DFT results

Compound  Symmetry  measured  Method  Remark  Result
C15 Cr$_{2}$Nb  -  -  revPBE+D3  -  C$_{33}$ 329 GPa; C$_{44}$ 75.5 GPa; C$_{66}$ 75.5 GPa
zinc-blende HgSe  -  band gap = 0.0 eV (zero-gap material)  SCAN  -  calculated bandgap 0.00 eV
NaCl-type IK  -  refractive index = 1.667 (cubic, at 589 nm)  DFT (LDA)  of the electrons alone, at long wavelengths  n 1.77; birefringence 0.000
Mn$_{3}$Sn  P6$_{3}$/mmc  -  rVV10  -  longitudinal sound speed c$_{l}$ 5.17 km s⁻¹; speed of sound (shear) 2.68 km s⁻¹; θ$_{Debye}$ 364 K
Ni2TiSn  Fm-3m  formation enthalpy = -0.485 eV/atom (298 K, direct reaction calorimetry)  DFT (LDA)  -  formation energy per atom -0.49 eV per atom
corundum-type Mg4Ta2O9  P-3c1  volume = 10.82 Å³/atom (diffraction)  BLYP  -  average volume per atom 11.3 Å³/atom
rhombohedral Bi2Te3  R-3m  bulk modulus = 32.5 GPa (alpha, rhombohedral tetradymite)  vdW-DF-cx, Reuss's bound, as under hydrostatic pressure  -  bulk modulus 30 GPa
1T-PdTe$_{2}$  -  a = 4.036, c = 5.128 Å (CdI2 type)  DFT (PBE)  -  lattice parameter along the a axis 4.103 Å; cell length c 5.207 Å